DFT results

## Ca4Ta6O19 in I23
r²SCAN+rVV10 results
V/N: 13.5 Å³/atom

## Cu3Cr4Se8 in Imm2, #44
DFT-r2SCAN results
V/N: 19.5 Å³/atom

## HgAu2SiSe3S in Cm, #8
r²SCAN+rVV10 results
V/N: 24.1 Å³/atom

## LaOS in Cmce, #64
DFT-r2SCAN results
V/N: 19.6 Å³/atom
experimental value: volume 19.43 Å³/atom (diffraction)

## In2GeS in I-42d, #122
r²SCAN+rVV10 results
V/N: 27.4 Å³/atom

## Hf4Al2CN in P-3m1, #164
DFT-r2SCAN results
V/N: 16.1 Å³/atom

## Ba2TiOF6 in Cc, #9
DFT-HSE06 results
V/N: 15.6 Å³/atom
experimental value: volume 15.49 Å³/atom (diffraction)

## Zr2CBi in P6_3/mmc, #194
DFT-r2SCAN results
V/N: 18.8 Å³/atom

## CaTa2N4 in Ama2
DFT-r2SCAN results
V/N: 12.0 Å³/atom

## SrCoF5 in P2_1/c, #14
DFT-r2SCAN results
V/N: 13.1 Å³/atom

## Fe2Zn in P-3m1
r²SCAN+rVV10 results
V/N: 11.9 Å³/atom

## Bi2TiO5 in Cmc2_1, #36
HSEsol results
V/N: 15.1 Å³/atom

## beta-Tb
DFT-r2SCAN results
V/N: 32.6 Å³/atom
experimental value: volume 32.48 Å³/atom (diffraction)

## Sr3ScRhO6 in R-3c, #167
r²SCAN+rVV10 results
V/N: 13.4 Å³/atom

## MnP-type ZrTe
DFT-r2SCAN results
V/N: 24.8 Å³/atom
experimental value: volume 24.20 Å³/atom (293 K, diffraction)

## CdPt3O6 in Cmmm, #65
DFT-r2SCAN results
V/N: 11.7 Å³/atom

## LaAgOS in P4/nmm
DFT-HSE06 results
V/N: 18.8 Å³/atom
experimental value: volume 18.53 Å³/atom (diffraction)

## SrTa6O16 in Amm2, #38
r²SCANh results
V/N: 12.8 Å³/atom

## KLa2NbO6 in C2/m
DFT-r2SCAN results
V/N: 15.8 Å³/atom

## Ca5Sn3O in I4/mcm
DFT-r2SCAN results
V/N: 28.1 Å³/atom

## Ag5ScF8 in C2, #5
DFT-r2SCAN results
V/N: 14.6 Å³/atom

## Rb2HgAsI6 in Fm-3m, #225
r²SCAN+rVV10 results
V/N: 40.6 Å³/atom

## ZrWTc2 in Fm-3m, #225
DFT-r2SCAN results
V/N: 16.1 Å³/atom

## Ti5Al3N in P6_3/mcm, #193
DFT-r2SCAN results
V/N: 15.0 Å³/atom

## L12 Ni3Cu
DFT-r2SCAN results
V/N: 10.7 Å³/atom

## As8Te3 in R-3m, #166
r²SCAN+D4 results
V/N: 24.6 Å³/atom

## Ca2VO3 in P-3m1, #164
DFT-r2SCAN results
V/N: 12.2 Å³/atom

## CuMgInTe3 in C222_1, #20
r²SCAN+rVV10 results
V/N: 31.0 Å³/atom

## YV3Co3Sn6 in P6mm, #183
DFT-r2SCAN results
V/N: 17.7 Å³/atom

## Ca7SnN6 in Ibam, #72
DFT-r2SCAN results
V/N: 16.9 Å³/atom

## CsAsCl4 in P21
r²SCAN+rVV10 results
V/N: 31.5 Å³/atom

## LaMg4Ag2 in I4/mmm, #139
DFT-r2SCAN results
V/N: 22.1 Å³/atom